DFT results

compound; symmetry; case; method; remark; result; experiment
Sc5CoAg4; P4/mmm; -; BEEF-vdW; -; "average DOS within approximately ±0.2 eV of the Fermi level 0.892 states/eV per atom; spin polarisation in the vicinity of the Fermi level 1.95 %; maximum local spin moment 0.983 μ_B"; -
fluorite-type UN2; -; -; DFT-r2SCAN; -; mean atomic volume 12.2 Å^3/atom; volume 12.40 Å³/atom (diffraction)
CsClF6; R-3; -; r²SCAN+SOC; doubtful; electron effective mass 3.56 m₀; -
K2ScInO4; P2/m; N_O (next to 2 In and 1 Sc), site fraction 1/16; DFT-PBEsol; -; "net magnetic moment of the simulation cell (spin only) 1 μ_B; maximum local spin moment 0.644 μ_B"; -
Ti2MoAl; P4/mmm; neutral Al_Ti, relative to the pure elements, supercell of 32 atoms; DFT-PBEsol; -; E_f 0.48 eV; -
Ba2InSbSe5; P21; S substituting for Se (next to 1 In and 2 Sb), 1 in 20; BEEF-vdW; doubtful: the cells may differ in a second way, such as a distortion that only some of them made, so their differences needn't come from the stated change; "calculated largest energy gap near the Fermi level 0.809 eV; calculated highest occupied to lowest unoccupied eigenvalue gap 0.809 eV"; undoped Ba2InSbSe5 (orthorhombic): band gap 1.92 eV
MgZn5O6; P2; neutral Zn vacancy (site 2 of 3), 24-atom cell, from the pure elements; SevenNet-l3i5 (machine-learned potential); -; E_f 5.44 eV; -
Y2RhSi2; P4/mbm; (100) face, 13.0 Å thick layer; N12; doubtful: it includes the strain energy of another functional's geometry; surface energy 2.02 J/m^2; -
TlCoCl3; P63/mmc; (10-10) surface, 5.9 Å film; DFT-PBEsol; -; total magnetic moment per atom 0.60 μ_B/atom; -
Mg3La3IrPd2; P-62m; (10-10) face, 19.4 Å thick layer; DFT-r2SCAN; -; average DOS within approximately ±0.2 eV of the Fermi level 0.705 states/eV per atom; -
LaCoSb2; P4/nmm; -; DFT-r2SCAN; -; "average DOS within approximately ±0.2 eV of the Fermi level 0.489 states/eV per atom; spin polarisation in the vicinity of the Fermi level -25.67 %; maximum local spin moment 1.349 μ_B"; -
Mg4AuZn3; R-3m; Ag_Au, site fraction 1/4; AM05; -; average DOS within approximately ±0.4 eV of the Fermi level 0.303 states/eV per atom; -
BaCa3Pd; I4mm; -; DFT-PBEsol; -; "elastic stiffness coefficient c44 9.43 GPa; polycrystalline Poisson's ratio ν (Hill average) 0.258; isotropic aggregate VP 3.272 km/s; transverse elastic wave velocity in the polycrystal 1.869 km/s; Debye temperature from elastic constants 184.3 K"; -
MgCo; Fd-3m; neutral Co interstitial, 24-atom cell, Mg-rich; r²SCAN+rVV10; doubtful: it includes the strain energy of another functional's geometry; E_f 1.81 eV; -
Pt3Au2; P-3m1; -; DFT-HSE06; -; average DOS within approximately ±0.4 eV of the Fermi level 0.649 states/eV per atom; -
NbTi2Si2C5; P3m1; neutral Nb_i, 30-atom host supercell; DFT-HSE06; doubtful: the cells may differ in a second way, such as a distortion that only some of them made, so their differences needn't come from the stated change; average DOS within approximately ±0.4 eV of the Fermi level 0.081 states/eV per atom; -
Ti4Pt4GeSi3; I-42m; neutral Cu_i, relative to the pure elements, supercell of 24 atoms; DFT-PBEsol; doubtful: it includes the strain energy of another functional's geometry; E_f 1.33 eV; -
Y2Cu2GeSn; P3m1; -; HISS; -; average DOS within approximately ±0.2 eV of the Fermi level 0.096 states/eV per atom; -
Co4NiAl5; P4/mmm; (110) face, 6.0 Å thick layer; MACE-MPA-0 (machine-learned potential); -; surface energy 1.97 J/m^2; -
Ag2Al2TeSe3; Fmm2; -; DFT-r2SCAN; -; Debye temperature from elastic constants 211.0 K; -
Ba2LaRuO6; R-3; Lu substituting for Ba, 1 in 6; PET-OMat-S (machine-learned potential); not the ground state; ΔE_sub -1.28 eV; -
Ga11GeSe6S6; P31m; near configuration; r²SCAN+rVV10; doubtful: the reference from which the result counts may be unsound; E(pair) − E(isolated defects) -1.045 eV; -
CdZn3S3Se; P3m1; neutral V_Zn (site 5 of 6), relative to the pure elements, supercell of 48 atoms; DFT-HSE06; doubtful: it includes the strain energy of another functional's geometry; E_f 4.87 eV; -
La3Zn2; I4/mmm; Hf_La (13-fold site), site fraction 1/15; HSE12s; -; average DOS within approximately ±0.4 eV of the Fermi level 0.782 states/eV per atom; -
MgBiO3; R-3; -; HISS+SOC; -; electron effective mass 0.62 m₀; -
RhPt4Al5; P4/m; (110) face, 4.8 Å thick layer; DFT-PBEsol; -; average DOS within approximately ±0.2 eV of the Fermi level 0.509 states/eV per atom; -
CaMgAl; P-62m; (10-10) face, 20.3 Å thick layer; DFT-PBEsol; doubtful; average DOS within approximately ±0.2 eV of the Fermi level 0.626 states/eV per atom; -
CrIr7; Fm-3m; -; r²SCAN+rVV10; -; "average DOS within approximately ±0.4 eV of the Fermi level 0.783 states/eV per atom; spin polarisation in the vicinity of the Fermi level 16.01 %; maximum local spin moment 2.698 μ_B"; -
Li6NCl3; P-3m1; (11-20) face, 7.2 Å thick layer; HSE12; -; calculated band gap Eg 2.94 eV; -
Bi4Sb2SeTe8; -; Si_Sb in a sheet, site fraction 1/4; DFT-r2SCAN; -; WF 5.02 eV; -
Ca2PtPd3Al4; P-4m2; neutral Pt_Pd (5-fold site), 30-atom host supercell; DFT-r2SCAN; -; "mean outward displacement of first-shell atoms from the defect site -0.012 Å; maximum atomic displacement in the host lattice 0.025 Å"; -
Ca2Pt2In; C2/c; (100) face, 14.5 Å thick layer; optB88-vdW; -; WF 3.47 eV; -